First-principles data

Boltzmann equation in PET-MAD, on a structure that the potential relaxed and DFT didn't predicts that MgAlRhO4 (Imma) (temperature: 300) has a mean lattice thermal conductivity at 300 K by the Boltzmann equation in a learned potential of 36.59 W/(m K), a lattice thermal conductivity in its best direction at 300 K by the Boltzmann equation in a learned potential of 39.04 W/(m K), a lattice thermal conductivity in its worst direction at 300 K by the Boltzmann equation in a learned potential of 32.4 W/(m K), a ratio of the best direction's lattice thermal conductivity to the worst's at 300 K by the Boltzmann equation in a learned potential of 1.21, a mean lattice thermal conductivity with one isotope of each element at 300 K by the Boltzmann equation in a learned potential of 36.97 W/(m K) and a mean width of the phonons, as a share of their frequency, at 300 K by the Boltzmann equation in a learned potential of 0.6 %.
r²SCAN+rVV10 predicts that As<sub>2</sub>CdHg<sub>3</sub>I<sub>2</sub> (Pmc2<sub>1</sub>, no. 26) has a net magnetic moment of 0.00 μB per atom.
r2SCAN gives CdCsIn<sub>6</sub> (R-3m, no. 166) a root-mean-square Fermi velocity of 4.52 10⁵ m/s and a ratio of the middle to the lowest plasma frequency of 1.0.
r2SCAN gives AsBrCdHg (I2<sub>1</sub>2<sub>1</sub>2<sub>1</sub>, no. 24) a density of 5.90 g/cm³, an energy above competing phases of 67 meV/atom and a cohesive energy of 1.83 eV/atom.
PBEsol with the coupling to phonons predicts that Li2PtGe (F-43m) has a Sommerfeld coefficient γ of 4.87 mJ/(mol K²).
HSE06 predicts that LiAlSe2 (I-42d) has a calculated band gap of 4.00 eV. Experiment gives LiAlSe2 (Pna21) a band gap of 3.6 eV (powder, optical band gap).
HSE06 gives CuAu-I-type GaSb<sub>0.5</sub>As<sub>0.5</sub> a volume of 25.9 Å³ per atom.
r2SCAN predicts that B<sub>2</sub>ClK<sub>3</sub>O<sub>10</sub>Si<sub>3</sub> (I-4, no. 82) has a volume of 13.7 Å³ per atom.
HSE06 predicts that BrSSb (Pnma, no. 62) has a calculated least direct gap of 2.58 eV. Experiment gives BrSSb (Pnma) a band gap of 2.22 eV (SbSI type).
r²SCAN, for the best-conducting or the mean polarisation predicts that Hf<sub>9</sub>Li<sub>2</sub>Mg<sub>4</sub>N<sub>14</sub> (P-3m1, no. 164) (wavelength: 633, thickness: 10) has an energy of the lowest plasmon for the best-conducting or the mean polarisation of 1.91 eV.
r²SCAN+rVV10 predicts that AsAuNa<sub>2</sub> (Cmcm, no. 63) has a formation energy of -0.56 eV per atom.
the Bethe-Salpeter equation (on r²SCAN's bands) predicts that AsGaO<sub>4</sub> (C222<sub>1</sub>, no. 20) (gap: G0W0) has a binding energy of the lowest singlet exciton by the Bethe-Salpeter equation of 1.092 eV, a height of the first bright exciton above the lowest singlet of 737 meV, a separation of the lowest singlet from the first that isn't dark of 441 meV, a total oscillator strength of the first bright exciton of 2.18 per nm³, a best-polarised oscillator strength of the first bright exciton of 6.5 per nm³ and a height of the lowest singlet exciton above the lowest triplet of 372.1 meV.
HSE06+D3 predicts that HfIP (Pmmn, no. 59) has a volume of 27.0 Å³ per atom.
PBEsol gives Al<sub>2</sub>BLaOs<sub>2</sub> (P4/mmm, no. 123) a product of λ and the phonons' mean square energy of 133 meV² and a logarithmic mean energy of the phonons that couple of 17.4 meV.
PBEsol gives Al<sub>2</sub>BaPd<sub>2</sub> (I4/mmm, no. 139) a formation energy of -0.64 eV per atom.
HSE06 predicts that Ca2SbI (I41/amd) has a calculated band gap of 1.77 eV.
r²SCAN+rVV10 predicts that KTeS (I-42d) has a density of 3.39 g/cm³, an energy above competing phases of 48 meV/atom and a cohesive energy of 2.95 eV/atom.
PBEsol predicts that Ho3In (Pm-3m) has a rise of pressure for each kelvin at fixed volume and 300 K by PBEsol of 2.11 MPa/K and an absolute value of the change of pressure for each kelvin at fixed volume and 300 K by PBEsol of 2.11 MPa/K.
r²SCAN+rVV10, for the best-conducting or the mean polarisation gives CaBeGe (P4/nmm) an energy of the lowest plasmon for the best-conducting or the mean polarisation of 14.63 eV.
r2SCAN gives CaO<sub>4</sub>Sc<sub>2</sub> (Pnma, no. 62) a density-of-states mass of the electrons of 1.13 mₑ, an electron mass in the lightest direction of 0.65 mₑ, an electron mass in the heaviest direction of 1.97 mₑ, an electrons' distance to the next band at their edge of 0.51 eV, a density-of-states mass of the holes of 2.79 mₑ and a hole mass in the lightest direction of 1.44 mₑ.
r2SCAN predicts that GaS<sub>2</sub>ScSe (Pmn2<sub>1</sub>, no. 31) has a density of 3.80 g/cm³, an energy above competing phases of 7 meV/atom and a cohesive energy of 4.52 eV/atom.
LDA predicts that HgPb<sub>2</sub> (I4/mmm, no. 139) has a net magnetic moment of 0.00 μB per atom.
r2SCAN predicts that Li<sub>2</sub>O<sub>2</sub>Zn (P4<sub>2</sub>/nmc, no. 137) has a formation energy of -1.82 eV per atom.
r²SCAN+rVV10 predicts that InPt<sub>2</sub>Se<sub>3</sub> (R-3m, no. 166) has a net magnetic moment of 0.00 μB per atom.